First-principles data

[rMS-RPBEl] ScVCu₄Ga₂ in P4/mmm (remark: not the ground state; doubtful: it includes the strain energy of another functional's geometry): ΔHf = -0.1 eV/atom
[LDA] Ge₂Bi₂Te₅ in P1, P1 ordered phase, 44% dissimilar pairs (remark: doubtful: it includes the strain energy of another functional's geometry): ΔHf = -0.1 eV/atom [measured: Ge2Bi2Te5 (P-3m1): formation enthalpy -210 kJ/mol (powder, 298 K, EMF of concentration cells)]
[PBEsol] NaGeBiTe₃ in P3m1: ΔHf = -0.4 eV/atom
[WC] IrPTe in Pmn2₁ (remark: doubtful: it includes the strain energy of another functional's geometry): ΔHf = -0.5 eV/atom
[RPA@r²SCAN] Ti2NbVSi4 in Pmmm: ΔHf = -0.4 eV/atom
[HSE06] La₆GePb₂ in Amm2: ΔHf = -0.7 eV/atom
[PBEsol] K3AlF6 in Fm-3m, started as Immm: ΔHf = -3.2 eV/atom [measured: K3AlF6 (I41/a): formation enthalpy -3358.1 kJ/mol]
[WC] ordered Sn₀.₅Ge₀.₅Te in R3̄m (remark: doubtful: it includes the strain energy of another functional's geometry): ΔHf = -0.2 eV/atom
[r2SCAN] ordered GaP₀.₇₅As₀.₂₅ in I4̄2m: ΔHf = -0.5 eV/atom
[HSE06] In₂GaSb₃ in C2/m, C2/m ordering (remark: doubtful: it includes the strain energy of another functional's geometry): ΔHf = 0.0 eV/atom
[PBEsol] V₄Fe₅Al in P4/mmm: ΔHf = -0.3 eV/atom
[r²SCAN+D4] As4N6O in Pnnm: ΔHf = 0.4 eV/atom
[PBEsol] Cs₂Rb₂KCuSb₂ in R3̄m: ΔHf = -0.3 eV/atom
[HSE06] PbZn6S7 in R3m (remark: doubtful: it includes the strain energy of another functional's geometry): ΔHf = -0.8 eV/atom
[PBEsol] Ni₂AgAl₄ in R3m: ΔHf = -0.2 eV/atom
[SevenNet-0 (machine-learned potential)] BaIn₄GeSi₂ in P4/mmm: ΔHf = -0.1 eV/atom